We ran GFN1-xTB (tight binding) on hexagonal-diamond Ge (P63/mmc) (remark: without LO-TO splitting) and found that its maximum zone-center phonon frequency (no LO-TO splitting) is 231 cm^-1. In the lab, it shows a highest zone-centre phonon of 299 cm⁻¹ (4-layer polytype, powder, Raman).
We ran CHGNet 0.3.0 (machine-learned potential) on PtGe (platinum monogermanide) (F4̄3m, no. 216) (remark: without LO-TO splitting) and found that its maximum zone-center phonon frequency (no LO-TO splitting) is 160 cm^-1.
We ran SevenNet-l3i5 (machine-learned potential) on Ti4Si3Ge (P2/m) (remark: doubtful; without LO-TO splitting) and found that its maximum zone-center phonon frequency (no LO-TO splitting) is 321 cm^-1.
We ran r²SCAN on rock-salt MnS (Fm-3m) (on the lattice of CdS) (remark: without LO-TO splitting) and found that its maximum zone-center phonon frequency (no LO-TO splitting) is 75 cm^-1. In experiments on unstrained MnS (rock salt, Fm-3m), the highest zone-centre phonon is 185 cm⁻¹ (infrared reflectance).
When WO₃ (tungstia) (Pm3̄m, no. 221) (-1.2% uniaxial strain along [111]) is calculated with MACE-MPA-0 (machine-learned potential) (remark: without LO-TO splitting), the maximum zone-center phonon frequency (no LO-TO splitting) is 587 cm^-1.
We ran GFN1-xTB (tight binding) on In₄PAs₃ (Cmm2, no. 35) (remark: without LO-TO splitting) and found that its maximum zone-center phonon frequency (no LO-TO splitting) is 332 cm^-1.
When LiPF₆ (lithium hexafluorophosphate) (R3̄, no. 148) is calculated with PBE (remark: without LO-TO splitting), the maximum zone-center phonon frequency (no LO-TO splitting) is 771 cm^-1.
When a sheet of Mo₂SeS₃ (-1.6% biaxial strain in its plane) is calculated with CHGNet 0.3.0 (machine-learned potential) (remark: without LO-TO splitting), the maximum zone-center phonon frequency (no LO-TO splitting) is 399 cm^-1.
When Sn₃Zn₂S₅ (I4/mmm, no. 139) is calculated with r²SCAN (remark: without LO-TO splitting), the maximum zone-center phonon frequency (no LO-TO splitting) is 311 cm^-1.
We ran PET-OMat-S+D3(BJ) (machine-learned potential) on 1T-HfSe2 (P-3m1) (-1.5% biaxial strain in the (0001) plane) (remark: without LO-TO splitting) and found that its maximum zone-center phonon frequency (no LO-TO splitting) is 226 cm^-1.
When PtNiCu2 (C2/m) (at 1.5 GPa) is calculated with PET-OMat-S (machine-learned potential) (remark: without LO-TO splitting), the maximum zone-center phonon frequency (no LO-TO splitting) is 257 cm^-1.
We ran PBEsol on β-copper(I) gallium oxide (-1.5% biaxial strain in the (100) plane, other dimensions held) (remark: without LO-TO splitting) and found that its maximum zone-center phonon frequency (no LO-TO splitting) is 690 cm^-1. When unstrained CuGaO2 (rhombohedral delafossite, R-3m) is measured, the highest zone-centre phonon is 729 cm⁻¹ (Raman spectroscopy).
When CuInC₂O₆ (R3̄, no. 148) is calculated with PBEsol (remark: without LO-TO splitting), the maximum zone-center phonon frequency (no LO-TO splitting) is 1371 cm^-1.
We ran PBEsol on PbZnS₂ (R3̄m, no. 166) (remark: without LO-TO splitting) and found that its maximum zone-center phonon frequency (no LO-TO splitting) is 269 cm^-1.
We ran r2SCAN+D3(BJ) on InGaSe₂ (R3m, no. 160) (at 4 GPa) (remark: without LO-TO splitting) and found that its maximum zone-center phonon frequency (no LO-TO splitting) is 286 cm^-1.
When GaInPSb (Pmm2, no. 25) (-1% biaxial strain in the (001) plane) is calculated with PBE (remark: without LO-TO splitting), the maximum zone-center phonon frequency (no LO-TO splitting) is 293 cm^-1.
When YSc₂Al₂N₅ (Immm, no. 71) is calculated with SevenNet-0 (machine-learned potential) (remark: without LO-TO splitting), the maximum zone-center phonon frequency (no LO-TO splitting) is 729 cm^-1.
When CrFeZnIn (P4mm, no. 99) is calculated with SevenNet-0 (machine-learned potential) (remark: without LO-TO splitting), the maximum zone-center phonon frequency (no LO-TO splitting) is 189 cm^-1.
When TiC (titanium(IV) carbide) (Fm3̄m, no. 225) (on the lattice of VC) is calculated with r²SCAN (remark: without LO-TO splitting), the maximum zone-center phonon frequency (no LO-TO splitting) is 640 cm^-1.
We ran MACE-MPA-0 (machine-learned potential) on CuZnTi2O6 (R3) (remark: without LO-TO splitting) and found that its maximum zone-center phonon frequency (no LO-TO splitting) is 760 cm^-1.
We ran SevenNet-l3i5 (machine-learned potential) on CsGe₃P₃ (Pmc2₁, no. 26) (remark: doubtful: it relaxed to a cell whose proportions differ from the given one's by over 8%; without LO-TO splitting) and found that its maximum zone-center phonon frequency (no LO-TO splitting) is 315 cm^-1.
When tetragonal hafnium(IV) oxide (+0.8% uniaxial strain along [100]) is calculated with PBEsol (remark: without LO-TO splitting), the maximum zone-center phonon frequency (no LO-TO splitting) is 662 cm^-1. Experiment gives unstrained HfO2 (P21/c) a highest zone-centre phonon of 773 cm⁻¹ (Raman scattering).
When ZrSi (zirconium monosilicide) (Cmmm, no. 65) is calculated with PBEsol (remark: without LO-TO splitting), the maximum zone-center phonon frequency (no LO-TO splitting) is 330 cm^-1.
We ran GFN1-xTB (tight binding) on w-BN (P63mc) (-2.25% biaxial strain in the (0001) plane) (remark: without LO-TO splitting) and found that its maximum zone-center phonon frequency (no LO-TO splitting) is 1090 cm^-1. Measurements on unstrained BN (hexagonal, AA' stacking, P63/mmc) find a highest zone-centre phonon of 1366 cm⁻¹ (Raman spectroscopy).